Computed values

Within r²SCAN, P2 Pd2 Sr1 (space group I4/mmm, tetragonal) is found to have an average DOS within approximately ±0.2 eV of the Fermi level of 0.357 states/eV per atom, an isotropically averaged Drude plasma energy of 4.965 eV, a ħω_p,ab of 4.396 eV, a bare c-axis plasma frequency ω$_{p}$,c of 5.942 eV, an orientation-averaged ρλ product of 13.71 10⁻¹⁶ Ω m² and an in-plane ρλ product of 16.76 10⁻¹⁶ Ω m². Within HSE03, Mg2 Si2 Y1 (space group C2/m, monoclinic) is found to have an average DOS within approximately ±0.2 eV of the Fermi level of 0.356 states/eV per atom. Ge2 La1 Sn2 (space group P$\bar{3}$m1, trigonal) (on the lattice of LaGa2Ge2) was studied in BEEF-vdW, where its average DOS within approximately ±0.2 eV of the Fermi level equals 0.618 states/eV per atom. Ga1 Ge1 Pt1 (space group F$\bar{4}$3m, cubic) was studied in LDA, where its average DOS within approximately ±0.2 eV of the Fermi level equals 0.325 states/eV per atom, its ⟨v$_{F}$⟩ equals 9.318 10⁵ m/s, its Hill-averaged shear modulus G$_{H}$ equals 26.19 GPa, its VRH Young's modulus equals 74.03 GPa, its elastic tensor component C$_{11}$ equals 169.7 GPa and its elastic tensor component C$_{12}$ equals 128.5 GPa. Within GGA-PBEsol, Ca1 Sb1 Sn2 (space group P4/mmm, tetragonal) (-1.5% biaxial strain in the (001) plane) is found to have an average DOS within approximately ±0.2 eV of the Fermi level of 0.492 states/eV per atom and an avg. in-plane stress (+ = tension) of -1.547 GPa. N4 Nb1 Zr3 (space group Pmmm, orthorhombic) was studied in HSE, where its average DOS within approximately ±0.2 eV of the Fermi level equals 0.314 states/eV per atom. HfSn2 (space group Cmcm) (-2.25% biaxial strain in the (001) plane) was studied in r²SCAN, where its average DOS within approximately ±0.2 eV of the Fermi level equals 0.340 states/eV per atom, its ΔE vs. the undeformed cell equals 9.276 meV per atom and its avg. in-plane stress (+ = tension) equals -2.942 GPa. Within GGA-PBEsol, C1 Hf1 Nb1 (space group R3m, rhombohedral) is found to have an average DOS within approximately ±0.2 eV of the Fermi level of 0.646 states/eV per atom, a ⟨v$_{F}$⟩ of 3.886 10⁵ m/s, a Hill-averaged shear modulus G$_{H}$ of 50.79 GPa, a VRH Young's modulus of 139.4 GPa, an elastic tensor component C$_{11}$ of 331.5 GPa and an elastic tensor component C$_{12}$ of 118.2 GPa. Within WC, Au2 Ni1 Sn1 (space group P4/mmm, tetragonal) is found to have an average DOS within approximately ±0.2 eV of the Fermi level of 0.635 states/eV per atom and a ⟨v$_{F}$⟩ of 5.166 10⁵ m/s. B2 AuMg (space group Pm-3m) (+0.75% biaxial strain in the (001) plane) was studied in r²SCAN+SOC, where its average DOS within approximately ±0.2 eV of the Fermi level equals 0.274 states/eV per atom, its ⟨v$_{F}$⟩ equals 13.49 10⁵ m/s, its ΔE vs. the undeformed cell equals 0.521 meV per atom and its avg. in-plane stress (+ = tension) equals 0.340 GPa. C2 Ta3 (space group R$\bar{3}$c, rhombohedral) was studied in r²SCAN+SOC, where its average DOS within approximately ±0.2 eV of the Fermi level equals 0.424 states/eV per atom. In3 Li1 Sc3 Si2 (space group P$\bar{6}$2m, hexagonal) was studied in BEEF-vdW, where its average DOS within approximately ±0.2 eV of the Fermi level equals 0.453 states/eV per atom. Within HSE, AlB2-type CrB$_{2}$ (+1.5% shear strain between [1-100] and [11-20]) is found to have an average DOS within approximately ±0.2 eV of the Fermi level of 0.172 states/eV per atom, a spin polarisation in the vicinity of the Fermi level of 6.92 %, a largest local magnetic moment (spin contribution) of 2.473 μ_B, a ΔE vs. the undeformed cell of 1.560 meV per atom and a shear stress component of 4.164 GPa. Experimentally, unstrained CrB2 (hexagonal C32 (AlB2-type), P6/mmm) has an ordered moment of 0.5 μB (single crystal, for Cr, neutron scattering). Within HSE, In4PN2Sb (space group Pm) is found to have an average DOS within approximately ±0.2 eV of the Fermi level of 0.118 states/eV per atom. Within r²SCAN, YRu2GeP (space group I4mm) is found to have an average DOS within approximately ±0.2 eV of the Fermi level of 0.329 states/eV per atom, an isotropically averaged Drude plasma energy of 4.672 eV, a ħω_p,ab of 3.927 eV, a bare c-axis plasma frequency ω$_{p}$,c of 5.887 eV, an orientation-averaged ρλ product of 15.00 10⁻¹⁶ Ω m² and an in-plane ρλ product of 20.83 10⁻¹⁶ Ω m². Co8 Pd1 (space group I4/mmm, tetragonal) (+3% biaxial strain in the (001) plane) was studied in optB88-vdW, where its average DOS within approximately ±0.2 eV of the Fermi level equals 1.198 states/eV per atom, its spin polarisation in the vicinity of the Fermi level equals -75.13 % and its largest local magnetic moment (spin contribution) equals 1.691 μ_B.